## Mo3S4Se2 (Cm), -1.5% biaxial strain in the (001) plane
GFN1-xTB (tight binding) results
remark: doubtful: it relaxed to a cell whose proportions differ from the given one's by over 8%
calculated smallest direct gap: 1.402 eV

## hexagonal Zr₂RuSi₃ (#194)
r2SCAN results
energy of formation: -0.79 eV per atom

## monoclinic C₄H₉NO₄Se (#7), at 2 GPa
HISS results
calculated smallest direct gap: 5.790 eV
hole mass (harmonic mean over directions): 1.760 m_e

## orthorhombic Zr₂VGe₆ (#21)
PBEsol results
bulk modulus: 130 GPa

## rhombohedral KAgC₂N₂ (#166), -1% uniaxial strain along [1-100]
PBEsol results
volume: 23.3 Å³ per atom
experiment: unstrained KAgC2N2 (P-31c): volume 23.02 Å³/atom (diffraction)

## WCoNi6 (Fmmm)
PET-OMat-S (machine-learned potential) results
volume: 11.3 Å³ per atom

## tetragonal BaCa₂ScO₄F (#140)
r2SCAN results
mean electron mass: 0.88 electron masses

## monoclinic barium metaphosphate (#15)
SevenNet-0 (machine-learned potential) results
remark: without LO-TO splitting
top optical phonon: 1144 cm⁻¹

## Au3Hg4 (I4/mmm)
PET-OMat-S (machine-learned potential) results
remark: without LO-TO splitting
top optical phonon: 120 cm⁻¹

## orthorhombic PdPt₂AgO₆ (#65)
AM05 results
calculated band gap: 0.00 eV

## LiAlSe2 (Fdd2)
DSH results
calculated band gap: 4.67 eV
experiment: LiAlSe2 (Pna21): band gap 3.6 eV (powder, optical band gap)

## YRh2GaGe (P4/nmm)
AM05 results
calculated band gap: 0.00 eV